First-principles data

antifluorite Na2Se (Fm-3m)
functional: HSE06
computed band gap: 3.0 eV

Cu4 Si1 (I4/m), +2.25% uniaxial strain along [001]
functional: HSE06
computed band gap: 0.0 eV

Al1 Ba2 (I4/mmm)
functional: r2SCAN
computed band gap: 0.0 eV

Br1 Cs1 (R3m)
functional: r2SCAN
computed band gap: 4.8 eV
expt.: Br1 Cs1 (CsCl type, Pm-3m): band gap = 7.3 eV (mostly low-temperature values)

ordered Cd0.5Zn0.5S (P3m1)
functional: DD-PBE0
computed band gap: 2.5 eV

SrHfIr2Al (I-4m2)
functional: PBEsol+SOC
computed band gap: 0.0 eV

TaMoN (P4/nmm)
functional: r2SCAN-L
computed band gap: 0.0 eV

Ag1 In1 Y4 (P4/mmm)
functional: HSE06
computed band gap: 0.0 eV

Ca3 O8 Ta2 (R-3m)
functional: mBEEF
computed band gap: 5.1 eV

Mg1 N4 Sr1 Ti2 (P4mm)
functional: r2SCAN
computed band gap: 1.2 eV

Al1 Cu1 Ni1 Zn1 (P4mm)
functional: HISS+SOC
computed band gap: 0.0 eV

WMo2 (P-1), -3% biaxial strain in the (010) plane
functional: optB88-vdW
computed band gap: 0.0 eV

beta-ZrSi
functional: LAK
computed band gap: 0.0 eV
expt.: ZrSi (B27, Pnma): band gap = 0 eV (metallic, no gap)

F8 O1 W2 (C2/m)
functional: HSE06
computed band gap: 1.1 eV

Mo1 N1 Zr1 (P4/nmm)
functional: HSE06
computed band gap: 0.0 eV

InAl2NP2 (Imm2), -1.5% biaxial strain in the (001) plane
functional: r2SCAN
computed band gap: 1.3 eV

C1 Ga1 Lu1 O1 (R-3m)
functional: DD-RSH-CAM
computed band gap: 1.8 eV

BaO2 (Cmcm)
functional: HSE06
remark: doubtful: it relaxed to a cell whose proportions differ from the given one's by over 8%
computed band gap: 4.1 eV

M'-type LuTaO4
functional: HLE17
computed band gap: 4.3 eV

Cs2 Pb2 Se4 Sr1 (C2/m), -1% biaxial strain in the (001) plane
functional: optPBE-vdW
computed band gap: 1.2 eV

NaSc2NbO6 (R3)
functional: EV93
computed band gap: 3.8 eV

Al2 As6 Ga1 In3 (Pmm2), on the lattice of In3GaAl2Sb6
functional: r2SCAN
computed band gap: 0.0 eV

ordered YAs0.75Sb0.25 (Cmmm)
functional: HSE06
computed band gap: 0.0 eV

Nb1 S4 Sc1 (P2/c)
functional: DD-RSH-CAM
computed band gap: 0.9 eV

P1 Sn1 (R3m)
functional: r2SCAN+rVV10
computed band gap: 0.0 eV

MgCd4S5 (I-4m2)
functional: PBEsol
computed band gap: 1.3 eV

InTe (Fm-3m), -1% uniaxial strain along [111]
functional: HISS
computed band gap: 0.0 eV
expt.: unstrained InTe (tetragonal TlSe-type, I4/mcm): band gap = 0.4 eV (77 K, scanning tunnelling spectroscopy)

Ag1 Sn2 Sr1 Zn1 (I-4m2)
functional: HSE06
computed band gap: 0.0 eV

As1 Ca1 Cd1 Sb1 Sr1 (Cmc21)
functional: LAK
computed band gap: 1.2 eV

Co1 Pt1 (P4/nmm)
functional: PBEsol+DMFT
computed band gap: 0.0 eV
expt.: Co1 Pt1 (P4/mmm): band gap = 0 eV (metallic, no gap)

ordered Hg0.5Zn0.5O (R3m)
functional: AM05
computed band gap: 0.0 eV

Mo2 V3 (R-3m), at 3 GPa
functional: HSE06
computed band gap: 0.0 eV